First-principles data

Within HSE06, the Co1 Cu8(001) surface (No. 139) (film 5.3 angstroms in thickness) (remark: doubtful: it includes the strain energy of another functional's geometry) is found to have a surface energy γ of 1.44 J/m2.

the C4 Hf1 Si1 Zr2(11-20) surface (No. 156) (film 3.4 angstroms in thickness) was studied in PBEsol, where its surface energy γ equals 1.30 J/m2.

Mn5 Te4 (No. 87) was studied in r²SCAN, where its total magnetic moment per atom equals 1.74 μB per atom.

Neutral Cu in an interstitial position in As1 B4 P3 (No. 38) (supercell of 32 atoms) was studied in r²SCAN, where its maximum displacement of a host atom from its unrelaxed position equals 0.108 angstrom.

Ca1 Co2 Sn2 (No. 139) was studied in OFR2, where its electronic density of states near the Fermi level (within about 0.2 eV) equals 0.575 states/eV per atom.

Within PET-OMat-S (machine-learned potential), Al2 Cr1 Fe1 Mg2 O8 (No. 44) (remark: not the ground state) is found to have a modulus of rigidity (Hill average) of 70.39 GPa, a VRH-averaged elastic modulus E of 186.1 GPa, an ω_max(Γ) of the simulation cell of 737.1 cm⁻¹, a formation energy referenced to the Imma phases of MgFeAlO₄ and MgCrAlO₄ of -0.198 meV per atom, a Voigt-Reuss-Hill Poisson ratio ν_VRH of 0.322 and a longitudinal wave velocity of the polycrystalline aggregate of 8.295 km/s.

A Si-for-Ga substitution in V₂GaC MAX phase (on 1 of 8 sublattice sites) was studied in LDA, where its electronic density of states near the Fermi level (within about 0.4 eV) equals 0.588 states/eV per atom.

A neutral Li interstitial in Rb2RhF6 (P-3m1) (27-atom cell) was studied in r²SCAN, where its maximum displacement of a host atom from its unrelaxed position equals 0.111 angstrom.

A neutral Sr interstitial in Ba1 Mg4 Sr5 (No. 123) (supercell of 40 atoms) was studied in r²SCAN, where its electronic density of states near the Fermi level (within about 0.4 eV) equals 0.966 states/eV per atom.

the C5 Ti3 V2(010) surface (No. 12) (film 6.3 angstroms in thickness) was studied in r²SCAN, where its E_vac − EF equals 4.05 eV.

Within PET-OMat-S (machine-learned potential), Ag substituting for Au in KAuC2 (P4/mmm) (1 in 8) is found to have a ΔE_sub of 0.80 eV.

Within AM05, neutral antisite Sn on the Rh sublattice in La3 Pt1 Rh2 Sn3 (No. 157) (27-atom supercell, elemental reference states) (remark: doubtful: it includes the strain energy of another functional's geometry) is found to have an energy of formation of 0.47 eV.

Cl substituting for O in Sn2OF5 (C2/m) (1 in 4) was studied in r²SCAN, where its ΔE_sub equals 3.90 eV.

the Co4 Ir5(100) surface (No. 139) (film 7.8 angstroms in thickness) was studied in r2SCAN+rVV10 (remark: not the ground state), where its total magnetic moment per atom equals 1.09 μB per atom.

the hafnium germanate(010) surface (No. 65) (film 13.3 angstroms in thickness) was studied in PBEsol, where its E_vac − E_VBM equals 7.40 eV.

Within HISS, a vanadium-for-Ge substitution in α-PbO2-type germania (No. 60) (on 1 of 8 sublattice sites) (remark: doubtful) is found to have a calculated largest energy gap near the Fermi level of 4.029 eV. When undoped GeO2 (rutile, P42/mnm) is measured, the band gap is 4.68 eV (10 K, optical absorption).